Simulation summary

lithium niobate-type TiMgO3, Mg-site Cu, 1 out of 8; r2SCAN meta-GGA; calculated widest gap near the Fermi level 1.432 eV; calculated gap between filled and empty levels 0.787 eV [experiment: undoped TiMgO3 (R-3): band gap = 3.7 eV (298 K)]
cadmium mercury zinc selenide Cd3HgZn2Se6 (Cm, monoclinic), neutral Zn vacancy (site 2 of 2), 36-site supercell; r2SCAN+rVV10; calculated widest gap near the Fermi level 1.034 eV; calculated gap between filled and empty levels 0.000 eV
AsSeCl, neutral Cl vacancy in a sheet, 36-site supercell; HSE06 hybrid DFT; calculated widest gap near the Fermi level 1.242 eV; largest spin moment on one atom 0.088 μB
SiO2 (Ibam, orthorhombic), Si-site Cu (site 1 of 2), 1 out of 12; r2SCAN meta-GGA; calculated widest gap near the Fermi level 4.912 eV; calculated gap between filled and empty levels 0.716 eV [experiment: undoped SiO2 (amorphous, fused silica): band gap = 9.0 eV (298 K)]
monoclinic NbAlO4 (C2/m, monoclinic); r2SCANh; calculated widest gap near the Fermi level 4.947 eV; calculated gap between filled and empty levels 4.947 eV
rubidium barium copper antimonide Rb9BaCu2Sb4 (Cm, monoclinic), pair in the close arrangement; HSE12 (remark: doubtful: the moment doesn't fit the electron count, so bands are partly filled on this k-mesh); calculated widest gap near the Fermi level 1.452 eV; calculated gap between filled and empty levels 0.000 eV; net spin moment of the cell 1.5 μB; largest spin moment on one atom 0.280 μB
NaBC (P-6m2, hexagonal); MS-PBEl; calculated widest gap near the Fermi level 0.641 eV; calculated gap between filled and empty levels 0.641 eV
AgBGeO4 (I-4, tetragonal), neutral B vacancy, 28-site supercell; r2SCAN meta-GGA (remark: doubtful: the moment doesn't fit the electron count, so bands are partly filled on this k-mesh); calculated widest gap near the Fermi level 1.535 eV; calculated gap between filled and empty levels 0.000 eV
potassium vanadium oxide K3V5O14 (P31m, trigonal), vanadium-site Sn (4-fold site), 1 out of 10; r2SCAN meta-GGA; calculated widest gap near the Fermi level 2.045 eV; calculated gap between filled and empty levels 0.000 eV
rubidium potassium magnesium hydride RbKMg2H6 (P4/mmm, tetragonal); r2SCAN0; calculated widest gap near the Fermi level 4.557 eV; calculated gap between filled and empty levels 4.557 eV
gallium nitride GaN, Ga-site Sc, 1 out of 18; DFT-LDA; calculated widest gap near the Fermi level 2.188 eV; calculated gap between filled and empty levels 2.188 eV [experiment: undoped GaN (hexagonal, P63mc): band gap = 3.44 eV (298 K)]
chalcopyrite CuBS2, S-site Se, 1 out of 16; DFT-LDA; calculated widest gap near the Fermi level 1.637 eV; calculated gap between filled and empty levels 1.637 eV [experiment: undoped CuBS2 (I-42d): band gap = 3.61 eV (powder, UV-Vis diffuse reflectance)]
mercury sulfide HgS (Pmn21, orthorhombic), Hg-site Cd (4-fold site), 1 out of 12; vdW-DF2; calculated widest gap near the Fermi level 0.505 eV; calculated gap between filled and empty levels 0.505 eV [experiment: undoped HgS (α (cinnabar, hexagonal), P3121): band gap = 2.0 eV]
BiSb2GaSe6, sheet; HSE06 hybrid DFT; calculated widest gap near the Fermi level 1.041 eV; calculated gap between filled and empty levels 1.041 eV
Li4Cl3Br (Pm-3m, cubic); SG4; calculated widest gap near the Fermi level 5.923 eV; calculated gap between filled and empty levels 5.923 eV
Zn6S2Se3Te (Cm, monoclinic); r2SCAN+D3(BJ); calculated widest gap near the Fermi level 1.699 eV; calculated gap between filled and empty levels 1.699 eV
strontium aluminum oxide SrAl4O7 (C2/c, monoclinic), Al-site Se (site 1 of 2), 1 out of 8; RS-DDH; calculated widest gap near the Fermi level 3.873 eV; calculated gap between filled and empty levels 3.873 eV; net spin moment of the cell 1 μB; largest spin moment on one atom 0.439 μB [experiment: SrAl4O7 (C2/c): optical gap = 5.11 eV (powder, doped with 15% Dy3+, combustion synthesis, UV absorption)]
H3GaNF3 (C2, monoclinic), Ga-site Al, 1 out of 6; r2SCAN+D4 (remark: doubtful: the cells may differ in a second way, such as a distortion that only some of them made, so their differences needn't come from the stated change); calculated widest gap near the Fermi level 6.563 eV; calculated gap between filled and empty levels 6.563 eV
AlGaBN3 (Cmc21, orthorhombic), neutral Al antisite on the B site, 24-site supercell; HISS; calculated widest gap near the Fermi level 5.952 eV; calculated gap between filled and empty levels 5.952 eV
magnesium cadmium zinc telluride Mg2CdZnTe4 (Pmm2, orthorhombic), neutral Zn antisite on the Te site (next to 2 Cd and 2 Mg), 32-site supercell; WC; calculated widest gap near the Fermi level 0.754 eV; calculated gap between filled and empty levels 0.754 eV
PbCoO6At (P312, trigonal), neutral O vacancy, 27-site supercell; M06-SX (remark: doubtful); calculated widest gap near the Fermi level 1.311 eV
indium arsenide InAs, In-site Re, x_Re = 12.5%; SCAN; calculated widest gap near the Fermi level 0.377 eV; calculated gap between filled and empty levels 0.000 eV [experiment: undoped InAs (zincblende, F-43m): band gap = 0.35 eV (298 K, direct)]
cesium silver niobium selenide Cs2AgNbSe4 (C2/c, monoclinic), Se-site I, 1 out of 16; DD-r2SCANH (remark: doubtful); calculated widest gap near the Fermi level 2.176 eV
hafnium niobium oxide HfNb3O6 (R-3, rhombohedral); r2SCAN+D3(BJ); calculated widest gap near the Fermi level 1.260 eV; calculated gap between filled and empty levels 1.260 eV
calcium bismuth oxide CaBiO3 (C2/c, monoclinic), neutral O vacancy (site 2 of 3), 40-site supercell; HSE06 hybrid DFT; calculated widest gap near the Fermi level 1.662 eV; calculated gap between filled and empty levels 1.662 eV
Ba5SSe4 (Immm, orthorhombic), Se-site P (site 2 of 2), 1 out of 20; HSE06 hybrid DFT (remark: doubtful); calculated widest gap near the Fermi level 1.317 eV
hexagonal delafossite CuScO2, Cu-site In, 1 out of 8; DD-r2SCANH; calculated widest gap near the Fermi level 1.939 eV; calculated gap between filled and empty levels 1.939 eV [experiment: undoped CuScO2 (phase not stated): band gap = 3.5 eV]
cadmium mercury zinc telluride CdHg2Zn3Te6 (Pm, monoclinic), neutral Cd antisite on the Hg site (site 1 of 2), 24-site supercell; r2SCAN0; calculated widest gap near the Fermi level 2.117 eV; calculated gap between filled and empty levels 2.117 eV
Cd2Hg2ZnS5 (F222), Ga substituting for Hg, 1 in 6; r2SCAN meta-GGA; calculated widest gap near the Fermi level 0.932 eV; calculated gap between filled and empty levels 0.000 eV
beryllium telluride BeTe (P42/mnm, tetragonal), Te-site Bi, 1 out of 16; HSE06 hybrid DFT; calculated widest gap near the Fermi level 1.910 eV; calculated gap between filled and empty levels 0.000 eV [experiment: undoped BeTe (zinc blende, F-43m): band gap = 2.8 eV (300 K, indirect, optical reflection)]
scandium gallium aluminum nitride Sc2GaAl3N6 (P4mm, tetragonal), Sc-site Ca (site 1 of 2), 1 out of 8; HSE06 hybrid DFT; calculated widest gap near the Fermi level 1.824 eV; calculated gap between filled and empty levels 0.000 eV
NaLi2CrO4 (I-42m), Mg substituting for Na, 1 in 4; M06-SX (remark: doubtful); calculated widest gap near the Fermi level 1.426 eV